Simulation summary

At the DFT-PBEsol level, RbCdSbBr3Cl3 (space group P1, no. 1) (+1.6% uniaxial strain along [100], other dimensions held) shows a calculated minimum direct band gap of 3.151 eV.
At the WC level, alpha-SnS (space group Pnma) (-3.6% biaxial strain in the (010) plane, other dimensions held) shows a calculated minimum direct band gap of 0.736 eV. When unstrained SnS (alpha-SnS, orthorhombic Pnma) is measured, the smallest direct gap is 1.3 eV (single crystal, 300 K, spectroscopic ellipsometry).
At the HSE12 level, Y2SSe2 (space group Immm, no. 71) (on the lattice of Sc2SSe2) shows a calculated minimum direct band gap of 1.966 eV.
According to r2SCAN0+SOC, TeO3 (space group R-3c, no. 167) (-4.5% biaxial strain in the (11-20) plane, other dimensions held) has a calculated minimum direct band gap of 4.865 eV.
At the hybrid DFT (HSE06) level, AuScS2 (space group R-3m, no. 166) shows a calculated minimum direct band gap of 3.125 eV and a harmonic mean of the directional hole effective masses of 0.421 m_e.
At the hybrid DFT (HSE06) level, KMgAgTe2 (space group I-4m2, no. 119) shows a calculated minimum direct band gap of 2.327 eV.
According to HISS+SOC, Zn2SnSiBiAs3 (space group P1, no. 1) has a calculated minimum direct band gap of 0.790 eV and a harmonic mean of the directional hole effective masses of 0.139 m_e.
According to hybrid DFT (HSE06), ordered chalcopyrite ZnSnP2 (at 3 GPa) has a calculated minimum direct band gap of 1.923 eV. Experiment gives ZnSnP2 (chalcopyrite, I-42d) a band gap of 1.45 eV (300 K, direct, undoped).